In$_5$GaSb$_6$ (#6) by PET-OMAD-S (machine-learned potential) => volume 33.6 Å³ per atom
In$_2$CuSn (#12), under 2 GPa by GGA-PBEsol => volume 21.1 Å³ per atom
hcp Cd, (0001) biaxial strain, ε = -2% by AM05 => volume 20.2 Å³ per atom [measured: unstrained Cd (P63/mmc): volume = 21.59 Å³/atom (diffraction)]
Pb$_3$NiTe$_4$ (#160) by DFT-LDA => volume 29.1 Å³ per atom
Ge by r²SCAN => volume 22.9 Å³ per atom [measured: volume = 22.64 Å³/atom (298 K, diffraction)]
NbWS$_3$Se (#156), -2% uniaxial deformation along [11-20] by GFN1-xTB (tight binding) => volume 16.8 Å³ per atom
YPtBi (#216), +0.8% uniaxial deformation along [001] by DFT-LDA => volume 24.2 Å³ per atom
HfTiBr$_8$ (#3) by PET-MAD-S 1.6+D3(BJ) (machine-learned potential) => volume 30.9 Å³ per atom
Rh by DFT-LDA => volume 13.3 Å³ per atom [measured: volume = 13.75 Å³/atom (diffraction)]
wurtzite CdSe by GGA-PBEsol => volume 28.3 Å³ per atom [measured: volume = 28.05 Å³/atom (diffraction)]
ZrTi7Si8 (Pmmm) by GGA-PBEsol => volume 14.6 Å³ per atom
Ag$_3$Fe$_2$CoO$_6$ (#12) by PBE+U => volume 12.3 Å³ per atom
Sn$_2$GeSeTe$_2$ (#164) by PET-OMAD-S (machine-learned potential) => volume 27.6 Å³ per atom
Sn$_2$GeSiO$_8$ (#35), -3% uniaxial deformation along [001] by rigid-ion Morse (force field) => volume 10.2 Å³ per atom
anatase HfO2 (I41/amd) by PET-MAD-S 1.6+D3(BJ) (machine-learned potential) => volume 14.0 Å³ per atom [measured: HfO2 (P21/c): volume = 11.53 Å³/atom (diffraction)]
Nd$_2$MnRu$_4$C$_4$ (#55) by GGA-PBE => volume 12.6 Å³ per atom